Calculated properties

Formula & Space group & Functional & Result & experiment \\
\hline
hexagonal Fe$_3$Ge & - & r2SCAN & largest atomic moment 2.67 μB; magnetisation 1.81 T; size of the spin polarisation at Fermi level 25 %; lead of parallel spins over the best other order 66 meV per magnetic atom & ordered moment = 2 μB (hexagonal kagome, Mn3Sn type, for Fe), saturation moment per atom = 1.43 μB (Ni3Sn type) \\
Ti3InN & Pm-3m & r²SCAN+rVV10 & largest atomic moment 0.37 μB; magnetisation 0.00 T; size of the spin polarisation at Fermi level 0.00 %; lead of parallel spins over the best other order -7 meV per magnetic atom & - \\
LiCoMnO$_4$ (lithium cobalt manganese oxide) & Imma & r2SCAN & largest atomic moment 2.54 μB; magnetisation 0.00 T; lead of parallel spins over the best other order -3 meV per magnetic atom & - \\
η-Fe$_3$NNb$_3$ & Fd$\bar{3}$m & r²SCAN+rVV10 & largest atomic moment 2.73 μB; magnetisation 0.88 T; size of the spin polarisation at Fermi level 85 %; lead of parallel spins over the best other order 87 meV per magnetic atom & - \\